DFT results

Task: estimate the evGW0@r²SCAN result for calcium titanate-type magnesium aluminum oxide (uniaxial strain ε = +0.5% along [001]).
Answer: calculated smallest direct gap 8.598 eV

Q: What does DD-r²SCANH give for AlBN2 [P-4m2, no. 115] (+2% (001) biaxial strain)?
A: The calculated smallest direct gap is 5.082 eV.

Q: What does HSE give for MgCd2Te3 [P3m1, no. 156]?
A: The calculated smallest direct gap is 1.909 eV.

Q: What does evGW@r²SCAN give for Al5N2P3 [R3m] (on the lattice of Ga5N2P3)?
A: The calculated smallest direct gap is 1.341 eV.

Task: estimate the vdW-DF2 result for CaHgO2 [P63/mmc, no. 194].
Answer: calculated smallest direct gap 1.835 eV

Q: What does HSE give for In2Ga3BN6 [Pmm2, no. 25]?
A: The calculated smallest direct gap is 1.781 eV and the hole mass (harmonic mean over directions) is 0.459 m_e.

Task: estimate the DD-PBE0 result for ordered Hf0.5Ti0.5SiC2 [P3m1, no. 156].
Answer: calculated smallest direct gap 1.559 eV

Q: What does HSE give for triclinic CaGe2O5 (+2% (100) biaxial strain)?
A: The calculated smallest direct gap is 4.273 eV and the mean in-plane stress, positive in tension is 5.729 GPa.

Q: What does GGA-PBEsol give for BaBi2Al2O7 [R32, no. 155]?
A: The calculated smallest direct gap is 3.380 eV.

Task: estimate the r²SCAN result for ordered ZnSe0.5Te0.5 [P3m1, no. 156].
Answer: calculated smallest direct gap 1.091 eV
When ZnSe0.5Te0.5 (alloy, F-43m) is measured, the band gap is 2.3 eV.

Q: What does B1WC give for ordered Ge0.125Si0.875 [P-43m, no. 215]?
A: The calculated smallest direct gap is 1.054 eV.

Q: What does r²SCAN+rVV10 give for BaSe3 (barium triselenide) [P-421m, no. 113]?
A: The calculated smallest direct gap is 1.355 eV.
Experiment gives BaSe3 (P-421m) a smallest direct gap of 1.7 eV (powder, optical absorption edge).

Q: What does HSE give for BeZn2CdSe4 [P-42m, no. 111]?
A: The calculated smallest direct gap is 2.458 eV.

Q: What does GGA-PBEsol give for LiMgP [P63mc]?
A: The calculated smallest direct gap is 1.993 eV.

Task: estimate the HSE result for Sc2InN3 [P21/m, no. 11].
Answer: calculated smallest direct gap 2.433 eV

Q: What does LDA give for NaY2AgSe4 [P2/m, no. 10] (at 1 GPa)?
A: The calculated smallest direct gap is 1.824 eV.

Q: What does SCAN+rVV10 give for SbAsO4 [I41/a]?
A: The calculated smallest direct gap is 2.737 eV.

Q: What does revPBE0 give for Al4N3P [P-43m, no. 215] (remark: doubtful)?
A: The calculated smallest direct gap is 1.425 eV.

Task: estimate the HSE result for PbB2GeO6 [R-3].
Answer: calculated smallest direct gap 6.040 eV

Q: What does DD-RSH-CAM give for Ti4Pt4Pb3Si [Amm2, no. 38]?
A: The calculated smallest direct gap is 0.789 eV.

Q: What does AM05 give for La2O2Se (lanthanum oxyselenide) [I4/mmm, no. 139] (-0.5% (001) biaxial strain)?
A: The calculated smallest direct gap is 2.482 eV.

Task: estimate the HSE result for CuAlSnSe4 [I-4, no. 82] (+1% (001) biaxial strain).
Answer: calculated smallest direct gap 1.810 eV, energy relative to the unstrained cell 0.651 meV/atom and mean in-plane stress, positive in tension 0.416 GPa

Q: What does GW (G0W0 from r²SCAN) give for SrAl2S4 [I422] (+1.6% biaxial strain in the (110) plane)?
A: The calculated smallest direct gap is 5.761 eV.

Q: What does r²SCANh give for MgZrIrIn [F-43m, no. 216]?
A: The calculated smallest direct gap is 2.014 eV.